rhombohedral Sn2Te3 [R-3m, No. 166] was studied in DFT (LDA), where its electronic density of states near the Fermi level (within about 0.4 eV) equals 0.512 states/eV per atom. A neutral Ag vacancy (VAg) in tetragonal PtAgCu6 [P4/mmm, No. 123] (calculated in a cell of 32 atoms) was studied in DFT-PBEsol, where its electronic density of states near the Fermi level (within about 0.4 eV) equals 0.325 states/eV per atom. Fe replacing Sn (FeSn) in cubic La2Sn2O7 (lanthanum stannate) [Fd-3m, No. 227] (on 1 of 8 sublattice sites) was studied in vdW-DF2, where its theoretical energy separation between the highest filled and lowest empty states equals 0.413 eV. Within DFT-r2SCAN, a (001)-oriented monoclinic FeAuSb4 surface [P21/c, No. 14] (12.9 Å thick film) is found to have an electronic density of states near the Fermi level (within about 0.2 eV) of 0.396 states/eV per atom. Ru substituting for Mg in akimotoite (MgSiO3) [R-3] (1 in 14) was studied in DFT-HSE06, where its theoretical largest energy gap near the Fermi level equals 4.618 eV and its theoretical energy separation between the highest filled and lowest empty states equals 4.618 eV. In experiments on undoped MgSiO3 (enstatite, Pbca), the band gap is 8.8 eV (300 K, normal-incidence specular reflectance). orthorhombic AgGaSe2 (silver gallium selenide) [Pna21, No. 33] was studied in DFT-HSE06, where its atomic volume equals 25.2 Å^3/atom. As measured, AgGaSe2 (I-42d) has a volume of 24.42 Å³/atom (diffraction). Within DFT-r2SCAN, a neutral Ca vacancy (VCa) in CsCl-type CaPd [Pm-3m, No. 221] (calcium-rich, 32 atoms/cell) (remark: doubtful) is found to have a formation enthalpy of 2.80 eV. The (10-10) surface of PdCu3 [P63/mmc] (9.0 Å film) was studied in HISS, where its theoretical energy gap equals 0.00 eV. In experiments on bulk PdCu3 (Fm-3m), the band gap is 0 eV (a metal, no gap). LuSbI6 [C2] was studied in r2SCAN+D3(BJ), where its theoretical largest energy gap near the Fermi level equals 2.659 eV and its theoretical energy separation between the highest filled and lowest empty states equals 2.659 eV. Within rVV10, Au replacing As (AuAs) (6-fold site) in monoclinic As2Se3 (arsenic triselenide) [C2/m, No. 12] (on 1 of 12 sublattice sites) is found to have a ΔE_sub of 0.64 eV. Within PET-OMAD-S (machine-learned potential), orthorhombic TiRh5 [Cmmm, No. 65] is found to have a B_0 of 249 GPa. A sheet of trigonal HfTi2Te6 [P-31m, No. 162] (1-layer-thick film) was studied in PBEsol+DMFT, where its max. long-lived d moment (PM state) equals 0.135 μB, its largest instantaneous d-shell magnetic moment equals 1.520 μB and its quasiparticle mass enhancement 1/Z equals 1.142.